Pb2SnS2Te (space group Imm2) was studied in AM05, where its average volume per atom equals 28.4 Å³ per atom. MgGaAlSe4 (magnesium gallium aluminum selenide) (space group I-4) (at a pressure of 4 GPa) was studied in DFT-r2SCAN, where its average volume per atom equals 23.5 Å³ per atom. ordered Hf0.75Ti0.25N (space group Pm-3m) (uniaxial strain ε = +2.4% along [111]) was studied in CHGNet 0.3.0 (machine-learned potential), where its average volume per atom equals 11.3 Å³ per atom. Cr2OTeCl2 (space group Pmm2) was studied in rev-vdW-DF2, where its average volume per atom equals 22.3 Å³ per atom. ordered Hf0.75Zr0.25O2 (space group P-42m) (under biaxial strain of -0.75% in the (001) plane) was studied in DFT-r2SCAN, where its average volume per atom equals 11.0 Å³ per atom. TiMoCoAl intermetallic (space group Pmmm) was studied in DFT-PBE, where its average volume per atom equals 14.0 Å³ per atom. CsAu3O2 (cesium gold oxide) (space group P-3m1) (under biaxial strain of -1.5% in the (10-10) plane) was studied in PET-MAD-S 1.6 (machine-learned potential) (remark: doubtful: it relaxed to a cell whose proportions differ from the given one's by over 8%), where its average volume per atom equals 24.8 Å³ per atom. Within MACE-MPA-0 (machine-learned potential), CsRbAgAuCl6 (space group F-43m) is found to have an average volume per atom of 27.9 Å³ per atom. Within DFT-PBEsol, AlGa2N3 (aluminum gallium nitride) (space group Cmc2_1) (uniaxial strain ε = +1.2% along [010]) is found to have an average volume per atom of 11.1 Å³ per atom. In the lab, Sb2Se3 (Pnma) shows a volume of 27.09 Å³/atom (diffraction). Within MACE-MPA-0+D3(BJ) (machine-learned potential), Sb2Se3 (space group Pnma) is found to have an average volume per atom of 27.4 Å³ per atom. TiNbO4 (titanium niobium oxide) (space group Cmmm) was studied in DFT-PBEsol, where its average volume per atom equals 11.0 Å³ per atom. Within EAM (force field), ordered W0.375Mo0.625 (space group Cmm2) (uniaxial strain ε = +3.6% along [100]) is found to have an average volume per atom of 16.0 Å³ per atom. Ba3Ti2PbO9 (barium titanium lead oxide) (space group Cmmm) was studied in MACE-MPA-0 (machine-learned potential), where its average volume per atom equals 14.2 Å³ per atom. Within MACE-MPA-0 (machine-learned potential), ordered Ta0.5Nb0.5VO5 (space group Pm) is found to have an average volume per atom of 13.6 Å³ per atom. YCd2Ge2 (yttrium cadmium germanide) (space group P-3m1) was studied in DFT (LDA), where its average volume per atom equals 21.8 Å³ per atom. Cr2Tl (space group I4/mmm) (+1.5% uniaxial strain along [001]) was studied in DFT-PBEsol, where its average volume per atom equals 14.7 Å³ per atom.